Simulation summary

Crystal, Symmetry, Case, Functional, Result, experimental value
BiSb2S3, P-3m1, "wavelength: 1550, thickness: 10", r2SCAN, reflectance at 1550 nm 44 %; plasmonic quality −ε1/ε2 at 1550 nm 0.00; lightness L* 75; redness a* -1; yellowness b* -6; chroma C* 6, -
(2 1 1) CsCl-type PdCa surface, #221, -, r2SCAN, work function 2.8 eV, -
CdS, #180, -, HSE06+D3, formation energy -0.7 eV/atom, "CdS (greenockite, P63mc): formation enthalpy = -161.9 kJ/mol (298.15 K)"
Cu3ScO6, Cmmm, -, Boltzmann equation in the hybrid HSE06, "share of the lattice thermal conductivity that is tunnelling between modes at 300 K by the Boltzmann equation in HSE06 4.46 %; mean width of the phonons, as a share of their frequency, at 300 K by the Boltzmann equation in HSE06 5.47 %", -
Pt₂Ho₂O₇ pyrochlore, -, -, r2SCAN, lattice thermal conductivity along a at 300 K by the Boltzmann equation in r2SCAN 17.19 W/(m K); lattice thermal conductivity along b at 300 K by the Boltzmann equation in r2SCAN 17.19 W/(m K); lattice thermal conductivity along c at 300 K by the Boltzmann equation in r2SCAN 17.19 W/(m K); free path beyond which half of the heat is carried at 300 K by the Boltzmann equation in r2SCAN 199.0 nm; mean lattice thermal conductivity with one isotope of each element at 300 K by the Boltzmann equation in r2SCAN 17.22 W/(m K); share of the heat-carrying phonons' scattering that is by four-phonon collisions at 300 K by the Boltzmann equation in r2SCAN 5.0 %, -
Lu2MgSe4, Fd-3m, -, r2SCAN+rVV10, bulk modulus 61 GPa, -
In₄Y₄O₁₁, #1, -, r2SCAN+rVV10, formation energy -2.8 eV/atom, -
(20-21) Zn₃Ni₂Ca surface, #191, spin-unpolarized, r2SCAN, work function 4.0 eV, -
In₃Se₄, #166, -, linear response in PBEsol, electron-phonon coupling λ 0.443, -
CaCd2S3, Imm2, -, "AMSET without the carriers' screening of phonons (r2SCAN's bands fitted to HSE06's, with spin-orbit coupling)", share of polar phonons in the pure crystal's scattering of holes at 600 K 87 %; ratio of the best axis's peak power factor with holes at 600 K by AMSET to the worst axis's at that doping 2.7; peak power factor with holes at 600 K by AMSET along the best axis 10.2 μW/(cm K²); conductivity with 10¹⁹ holes per cm³ at 600 K by AMSET 3 S/cm; mobility with 10¹⁹ holes per cm³ at 600 K by AMSET 2 cm²/(V s), -
Mg4Pd3Cu, R-3m, -, r2SCAN, density 6.37 g/cm³; energy above competing phases 20 meV/atom; cohesive energy 3.43 eV/atom; states at Fermi level 0.33 per eV per atom, -
Ga₂Ti₆O, #225, -, Boltzmann equation in r2SCAN, "ratio of the best direction's lattice thermal conductivity to the worst's at 300 K by the Boltzmann equation in r2SCAN 1.00; lattice thermal conductivity in its worst direction at 300 K by the Boltzmann equation in r2SCAN 12.89 W/(m K); mean width of the phonons, as a share of their frequency, in r2SCAN at 300 K 0.8 %; mean lattice thermal conductivity at 300 K by the Boltzmann equation in r2SCAN 12.89 W/(m K)", -
GdSbTe₃, #160, -, r2SCAN, largest atomic moment 7.03 μB; magnetisation 0.00 T; lead of parallel spins over the best other order -1 meV per magnetic atom, -
TaHfNa₃Si₃O₁₂, #9, -, HSE06, static dielectric constant 11, -
ZrSe₂O₈, #62, -, r2SCAN, density 4.32 g/cm³; energy above competing phases 31 meV/atom; cohesive energy 4.48 eV/atom, -
Ga₂Ca₅As₆, #55, "temperature: 300, grain: 30", r2SCAN+rVV10, lattice thermal conductivity in its best direction at 300 K by the Boltzmann equation in r2SCAN 4.11 W/(m K); mean lattice thermal conductivity with one isotope of each element at 300 K by the Boltzmann equation in r2SCAN 2.88 W/(m K); share of the heat-carrying phonons' scattering that is by four-phonon collisions at 300 K by the Boltzmann equation in r2SCAN 5.4 %; free path beyond which half of the heat is carried at 300 K by the Boltzmann equation in r2SCAN 25.2 nm; lattice thermal conductivity along a at 300 K by the Boltzmann equation in r2SCAN 2.28 W/(m K); lattice thermal conductivity along b at 300 K by the Boltzmann equation in r2SCAN 2.19 W/(m K), -
ZnWO4, P2/c, -, r2SCAN+rVV10, volume 11 Å³/atom, "volume = 11.07 Å³/atom (293 K, diffraction)"
Pd5B, P21/c, (001) surface, r2SCAN, surface energy 1.7 J/m2, -
CuTmTe₂, #166, "temperature: 300, grain: 20, mass of: Cu, mass: 109.0", "Boltzmann equation in the hybrid HSE06, with Cu's mass set to 109", "mean lattice thermal conductivity in grains of 20 nm at 300 K by the Boltzmann equation in HSE06, with one element's mass changed 0.90 W/(m K)", -
Cu2GaAlSeS3, P1, -, HSE06, calculated least direct gap 2.38 eV, -
Pb₂K₂O₃, #199, -, r2SCAN+rVV10, magnetic moment 0.0 μB/atom, -
A-site-ordered perovskite Sn₄Cu₃SrO₁₂, -, -, r2SCAN+U, shear modulus 99 GPa; Young's modulus 254 GPa, -
scheelite-type MoSrO₄, #88, temperature: 300, Boltzmann equation in r2SCAN+U, "mean lattice thermal conductivity at 300 K by the Boltzmann equation in r2SCAN+U 3.69 W/(m K); lattice thermal conductivity in r2SCAN+U at 300 K in the worst direction 3.33 W/(m K); ratio of the lattice thermal conductivity in r2SCAN+U at 300 K in the best direction to that in the worst 1.16; mean width of the phonons, as a share of their frequency, in r2SCAN+U at 300 K 2.1 %; share of the lattice thermal conductivity that is tunnelling between modes at 300 K by the Boltzmann equation in r2SCAN+U 7.48 %", "thermal conductivity = 4.2 W/(m K) (tetragonal, single crystal, along c, 300 K)"
PrRbTe₄, #125, -, Boltzmann equation in the hybrid HSE06, "share of the lattice thermal conductivity that is tunnelling between modes at 300 K by the Boltzmann equation in HSE06 9.11 %; ratio of the best direction's lattice thermal conductivity to the worst's at 300 K by the Boltzmann equation in HSE06 3.09; lattice thermal conductivity in its worst direction at 300 K by the Boltzmann equation in HSE06 0.41 W/(m K); mean width of the phonons, as a share of their frequency, at 300 K by the Boltzmann equation in HSE06 2.89 %; mean lattice thermal conductivity in HSE06 at 300 K 0.988 W/(m K)", -
AgAlSnSe4, I-4, -, r2SCAN, lattice thermal conductivity in its best direction at 300 K by the Boltzmann equation in r2SCAN 2.13 W/(m K), -
Hf6O, R-3, (2-1-13) surface, r2SCAN, surface energy 2.1 J/m2, -
HgIn4Te2Se, P2/m, -, r2SCAN+rVV10, volume 28 Å³/atom, -
(0001) MnGeO₃ ilmenite surface, -, -, r2SCAN+U, surface energy 0.8 J/m2, -
WFe₂O₆, #136, -, r2SCAN+U, magnetic moment 0.0 μB/atom, -
SrCoRuO₅, #14, -, r2SCAN+U, bulk modulus 116 GPa, -
(10-11) Be₂Ni₃Si surface, #164, spin-unpolarized, PBEsol, surface energy 2.3 J/m2, -
TiHf₃Sr₄O₁₂, #2, -, PBE0, static dielectric constant 73, -